Relaxed structures from a DFT study of interstitial Fe in Al2O3 (R-3c)

They can include metastable forms and reference structures, such as a clean host or a free molecule. Learned potentials proposed many of the starting structures, and made any amorphous part.

A periodic cell (Al32FeO48, charge +3, net moment 5 μB), relaxed in DD-RSH-CAM:
81
Lattice="-4.7595 -8.2436 0 -9.5189 0 0 -4.7595 -2.7479 -8.6638" pbc="T T T"
Al -9.518 -8.265 -8.442
Al -11.916 -4.114 -8.442
Al -7.122 -4.112 -8.442
Al -14.278 -8.244 -8.215
O -8.752 -6.757 -7.672
O -10.996 -5.531 -7.672
O -8.809 -4.2 -7.671
O -8.59 -9.614 -7.579
O -11.151 -8.347 -7.558
O -6.232 -5.486 -7.559
O -13.548 -4.242 -7.579
O -11.172 -2.655 -7.559
O -6.418 -2.633 -7.579
O -13.334 -9.614 -7.529
O -15.936 -8.377 -7.528
O -13.564 -6.741 -7.528
Al -11.917 -6.873 -6.757
Al -7.128 -6.886 -6.757
Al -9.511 -2.731 -6.757
Al -4.759 -2.749 -6.765
Al -9.519 -5.496 -6.67
Al -16.666 -9.618 -6.25
Al -11.895 -9.626 -6.25
Al -14.274 -5.491 -6.25
O -15.005 -9.757 -5.402
O -10.26 -9.761 -5.416
O -12.607 -8.121 -5.402
O -7.873 -8.1 -5.392
O -15.223 -6.86 -5.402
O -10.346 -6.841 -5.448
O -12.595 -5.623 -5.392
O -7.941 -5.544 -5.448
O -10.269 -4.111 -5.449
O -5.457 -4.01 -5.417
O -8.088 -2.771 -5.392
O -12.839 -2.724 -5.416
Al -9.516 -8.345 -4.599
Al -14.278 -8.245 -4.57
Al -11.985 -4.077 -4.598
Al -7.055 -4.071 -4.598
Fe -9.519 -5.497 -4.332
Al -11.983 -6.923 -4.065
Al -7.052 -6.918 -4.065
Al -4.759 -2.749 -4.093
Al -9.521 -2.65 -4.064
O -10.949 -8.224 -3.271
O -6.442 -5.371 -3.271
O -3.814 -4.134 -3.261
O -11.164 -2.894 -3.271
O -6.43 -2.874 -3.261
O -4.033 -1.237 -3.261
O -6.198 -8.27 -3.247
O -13.58 -6.985 -3.246
O -8.768 -6.883 -3.214
O -11.096 -5.451 -3.215
O -8.691 -4.154 -3.215
O -8.777 -1.234 -3.247
Al -4.763 -5.504 -2.413
Al -7.142 -1.369 -2.413
Al -2.371 -1.376 -2.413
Al -9.518 -5.499 -1.993
Al -9.526 -8.263 -1.906
Al -14.278 -8.245 -1.898
Al -11.909 -4.109 -1.906
Al -7.12 -4.122 -1.906
O -12.619 -8.362 -1.084
O -7.865 -8.339 -1.105
O -5.49 -6.752 -1.084
O -12.805 -5.509 -1.104
O -5.473 -4.253 -1.135
O -7.886 -2.647 -1.105
O -3.101 -2.618 -1.135
O -10.448 -1.381 -1.084
O -5.703 -1.381 -1.135
O -10.228 -6.795 -0.993
O -8.041 -5.464 -0.991
O -10.286 -4.237 -0.991
Al -4.759 -2.751 -0.448
Al -11.915 -6.883 -0.221
Al -7.121 -6.881 -0.221
Al -9.519 -2.729 -0.221

A periodic cell (Al32FeO48, charge +2), relaxed in DD-RSH-CAM with forces of up to 0.15 eV/Å left:
81
Lattice="-4.7595 -8.2436 0 -9.5189 0 0 -4.7595 -2.7479 -8.6638" pbc="T T T"
Al -9.518 -8.257 -8.439
Al -11.91 -4.117 -8.439
Al -7.128 -4.116 -8.438
Al -14.277 -8.245 -8.284
O -8.592 -9.616 -7.582
O -11.155 -8.345 -7.564
O -8.765 -6.754 -7.636
O -10.987 -5.52 -7.636
O -6.232 -5.49 -7.564
O -13.549 -4.239 -7.581
O -8.805 -4.214 -7.635
O -11.168 -2.653 -7.564
O -6.416 -2.633 -7.582
O -13.34 -9.613 -7.55
O -15.929 -8.372 -7.55
O -13.563 -6.748 -7.55
Al -4.759 -2.749 -6.752
Al -11.92 -6.873 -6.748
Al -7.128 -6.889 -6.747
Al -9.508 -2.731 -6.747
Al -9.521 -5.497 -6.565
Al -16.663 -9.62 -6.256
Al -11.894 -9.623 -6.254
Al -14.277 -5.492 -6.255
O -15.006 -9.748 -5.407
O -10.253 -9.748 -5.416
O -12.615 -8.127 -5.408
O -7.87 -8.115 -5.407
O -15.213 -6.865 -5.407
O -10.385 -6.852 -5.415
O -12.608 -5.62 -5.407
O -7.909 -5.574 -5.413
O -10.26 -4.07 -5.416
O -5.471 -4.012 -5.416
O -8.077 -2.761 -5.407
O -12.83 -2.735 -5.416
Al -9.512 -8.308 -4.583
Al -14.278 -8.245 -4.566
Al -11.957 -4.098 -4.583
Al -7.087 -4.086 -4.583
Fe -9.518 -5.497 -4.331
Al -11.951 -6.909 -4.08
Al -7.08 -6.896 -4.08
Al -9.524 -2.686 -4.08
Al -4.759 -2.749 -4.097
O -10.96 -8.233 -3.257
O -6.428 -5.375 -3.256
O -3.824 -4.13 -3.256
O -11.166 -2.879 -3.257
O -6.422 -2.867 -3.256
O -4.031 -1.247 -3.256
O -6.206 -8.26 -3.247
O -13.566 -6.983 -3.246
O -8.777 -6.925 -3.247
O -11.127 -5.421 -3.249
O -8.651 -4.142 -3.247
O -8.784 -1.246 -3.247
Al -4.76 -5.503 -2.408
Al -7.143 -1.372 -2.408
Al -2.374 -1.375 -2.408
Al -9.518 -5.498 -2.097
Al -9.529 -8.263 -1.916
Al -14.278 -8.245 -1.91
Al -11.91 -4.105 -1.917
Al -7.118 -4.122 -1.916
O -12.621 -8.361 -1.081
O -7.869 -8.342 -1.099
O -5.489 -6.756 -1.082
O -12.805 -5.504 -1.099
O -5.474 -4.247 -1.113
O -7.882 -2.65 -1.1
O -3.107 -2.622 -1.113
O -10.446 -1.379 -1.081
O -5.697 -1.381 -1.113
O -10.233 -6.781 -1.028
O -8.051 -5.474 -1.028
O -10.273 -4.24 -1.028
Al -4.76 -2.75 -0.38
Al -11.91 -6.878 -0.224
Al -7.127 -6.877 -0.225
Al -9.519 -2.737 -0.225
